{"formula": "chalcopyrite GeMnP2", "xc": "r2SCAN", "magnetic moment [μB/atom]": 0.00}
{"formula": "KNa2MgP", "sg": "P4/nmm", "xc": "r2SCAN+rVV10, from the optical spectrum", "intraband plasma energy ħω_p [eV]": 3.38}
{"formula": "orthorhombic HfS3Sn", "sg": "No. 62", "xc": "r2SCAN", "crystallographic density D_x [g/cm³]": 5.29, "ΔE vs. competing phases [meV atom⁻¹]": -15, "cohesive energy (E_coh) [eV/atom]": 4.99, "experimental value": "density 5.578 g/cm³ (orthorhombic, calculated from X-ray cell)"}
{"formula": "tetragonal Be2P3Zn2", "sg": "No. 119", "xc": "r2SCAN", "theoretical electronic band gap [eV]": 0.00}
{"formula": "Ta2H", "sg": "Cm", "xc": "rev-vdW-DF2", "mean atomic volume [Å^3/atom]": 12.8}
{"formula": "trigonal C2K2Pd", "sg": "No. 164", "xc": "HSE06", "theoretical E_g^dir [eV]": 2.29, "experimental value": "smallest direct gap 2.55 eV (powder, diffuse reflectance)"}
{"formula": "tetragonal LiMgSiTc", "sg": "No. 129", "xc": "r2SCAN", "crystallographic density D_x [g/cm³]": 4.56, "ΔE vs. competing phases [meV atom⁻¹]": 122, "cohesive energy (E_coh) [eV/atom]": 3.73, "density of states at the Fermi level [per eV per atom]": 0.28}
{"formula": "chalcopyrite As2GeMg", "xc": "PBE", "magnetic moment [μB/atom]": 0.00}
{"formula": "NiZrTiN2", "sg": "I4mm", "xc": "r2SCAN", "E_f [eV/atom]": -1.46}
{"formula": "Sr2Y5As4", "sg": "P-3m1", "xc": "r2SCAN", "crystallographic density D_x [g/cm³]": 4.42, "ΔE vs. competing phases [meV atom⁻¹]": 48, "cohesive energy (E_coh) [eV/atom]": 4.52, "density of states at the Fermi level [per eV per atom]": 0.26}
{"formula": "orthorhombic CNSTl", "sg": "No. 57", "xc": "HSE06", "theoretical electronic band gap [eV]": 2.67}
{"formula": "orthorhombic OSn", "sg": "No. 26", "xc": "optB86b-vdW", "mean atomic volume [Å^3/atom]": 19.0, "experimental value": "OSn (P4/nmm): volume 17.46 Å³/atom (diffraction)"}